DFT results

Within SevenNet-0 (machine-learned potential), the F_O defect in Cu6ZnO8 (space group I4/mmm, no. 139) (site fraction 1/16) is found to have a substitutional energy of -1.03 eV.

Bi4YIn3O12 (space group P1) was studied in hybrid DFT (HSE06) (remark: doubtful: it includes the strain energy of another functional's geometry), where its enthalpy of mixing ΔH_mix from the Pna21 end members BiInO3 and BiYO3 equals 3.451 meV per atom.

The As_S defect (site 1 of 4) in In3GaSe2S2 (space group Pm, no. 6) (site fraction 1/8) was studied in r²SCAN+rVV10, where its substitutional energy equals 1.86 eV.

SrPt2InSb (space group P2_1/m, no. 11) was studied in OFR2 (remark: doubtful: it includes the strain energy of another functional's geometry), where its E_f equals -0.81 eV/atom.

W2RuNi(100) (space group I4/mmm, no. 139) (thickness t = 3.8 Å) was studied in hybrid DFT (HSE06), where its work function φ equals 4.30 eV.

LuBiO4 (space group P2/c, no. 13) was studied in DFT (PBEsol), where its closest atom–atom distance equals 2.051 Å.

The v_In^{×} defect in MgInAl (space group P4/nmm, no. 129) (54-atom cell, chemical potentials of the pure elements) was studied in mBEEF (remark: doubtful: it includes the strain energy of another functional's geometry), where its E_f equals 0.47 eV.

Within DFT (PBEsol), YFe2GeP (space group I4mm) (remark: without LO-TO splitting) is found to have a highest-frequency Γ mode without LO–TO splitting of 431 cm⁻¹.

FePdNi(100) (space group I4mm, no. 107) (thickness t = 3.9 Å) was studied in DFT (PBEsol), where its work function φ equals 4.54 eV.

The Ca_Sr defect in SrIrGe2 (space group C2/c, no. 15) (site fraction 1/8) was studied in hybrid DFT (HSE06), where its DOS within ~0.4 eV of EF equals 0.372 states/eV per atom.

Within OFR2, V4Au2CN (space group P-3m1, no. 164) is found to have a DOS within ~0.2 eV of EF of 0.642 states/eV per atom.

In3Al2P5 (space group I-4m2) was studied in DFT-LDA, where its calculated bandgap energy equals 1.10 eV. When In3Al2P5 (alloy, P63mc) is measured, the band gap is 2.23 eV (nanostructure, 300 K, photoluminescence).

Within r²SCAN0, SrSiBi2O8 (space group P-3, no. 147) is found to have a calculated bandgap energy of 2.44 eV.

Ag substituting for In in rock-salt InP (space group Fm-3m) (1 in 16) was studied in DFT (r2SCAN), where its substitutional energy equals 1.10 eV.

Within vdW-DF, the (11-20) surface of TiTaW (space group P3m1) (4.5 Å film) (remark: doubtful: it includes the strain energy of another functional's geometry) is found to have an E_surf of 2.39 J/m².

Ag substituting for Ge in Fe3Ge (space group Pm-3m) (12.5% Ag) was studied in DFT (PBEsol), where its DOS within ~0.4 eV of EF equals 0.767 states/eV per atom, its near-EF spin polarization equals -45.04 %, its net μ_spin per cell equals 52.82 μB and its maximum site-projected spin moment equals 2.283 μB.